ordered Hg0.5Cd0.5Te0.25S0.75 (Cmm2)
functional: r2SCAN+rVV10
density: 6.42 g/cm³
ΔE vs. competing phases: 71 meV per atom
cohesive energy (E_coh): 2.41 eV atom⁻¹

LaKO (P4/nmm)
functional: r²SCAN
cell volume per atom: 41 Å^3/atom

SnGeSe2 (Pmc21)
functional: HSE06
computed minimum direct energy gap: 1.42 eV

TiMgCs2O4 (Pca21)
functional: G0W0 with spin-orbit coupling
computed band gap: 6.8 eV

IrSnGe3 (P3121)
functional: r²SCAN
computed band gap: 0.0 eV

AuK3 (Pnma)
functional: r2SCAN+rVV10
density: 2.91 g/cm³
ΔE vs. competing phases: 34 meV per atom
cohesive energy (E_coh): 1.76 eV atom⁻¹
density of states at the Fermi level: 0.33 per eV per atom

InPbTeI (C2/m)
functional: rev-vdW-DF2
cell volume per atom: 35 Å^3/atom

Y3Pt5Se (I4/mmm)
functional: r²SCAN
incompressibility: 123 GPa

V5Ag8Na2Rb3Cs2O20 (I-42m)
functional: r2SCAN+rVV10
E_form: -1.8 eV atom⁻¹

Mg2MnN2 (P-3m1)
functional: r2SCAN+rVV10
remark: the magnetic order is undecided
magnetic moment: 0.0 Bohr magnetons per atom

scheelite-type lead(II) molybdate, La dopant on a Pb site (LaPb)
functional: the study of a defect in HSE06 (with r2SCAN+rVV10's lattice and size correction)
depth of the defect donor level from the conduction band edge (HSE06 hybrid functional): 0.40 eV
deepest defect level from the nearest band edge (HSE06): 0.40 eV

NiSbAsO6 (P312)
functional: HSE06
cell volume per atom: 11 Å^3/atom

Co2VTi3O (Fd-3m)
functional: PBEsol
modulus of rigidity (G): 99 GPa
Young's modulus: 257 GPa

Hf5O9S (P-1)
functional: r²SCAN
magnetic moment: 0.0 Bohr magnetons per atom

Ba2GaSbO6 (Fm-3m), (311) surface
functional: r²SCAN
E_vac − E_VBM: 4.7 eV

calcium metatantalate (CaTa2O6) (Amm2)
functional: r²SCAN
cell volume per atom: 13 Å^3/atom
lab value: CaTa2O6 (Pnma): volume = 12.41 Å³/atom (diffraction)

K3Sc10S15 (C2/m)
functional: r²SCAN
magnetic moment: 0.0 Bohr magnetons per atom

GdTiNbO6 (P21/c)
functional: HSE06
remark: the magnetic order is undecided
max. atomic moment: 6.88 Bohr magnetons
J_s: 0.00 T
magnetic energy difference ΔE = E_other − E_FM (lowest-energy other order): -1 meV per magnetic atom

VS (P1)
functional: r2SCAN+rVV10
E_form: -1.1 eV atom⁻¹
lab value: VS (B8, P63/mmc): formation enthalpy = -188 kJ/mol (298 K)

WScBaKO6 (P4/nmm)
functional: r²SCAN
computed band gap: 2.7 eV

MoGd6O12 (R-3)
functional: r²SCAN
max. atomic moment: 6.83 Bohr magnetons
J_s: 0.00 T
magnetic energy difference ΔE = E_other − E_FM (lowest-energy other order): -5 meV per magnetic atom

Hf2ScYSrN5 (0001) surface (P63mc)
functional: r²SCAN
specific surface energy: 1.2 J m⁻²

Ta4Ti3Ba8O24 (P-3m1)
functional: r²SCAN
E_form: -3.3 eV atom⁻¹

CoHoGe2 (Cmcm)
functional: r²SCAN
modulus of rigidity (G): 41 GPa
Young's modulus: 110 GPa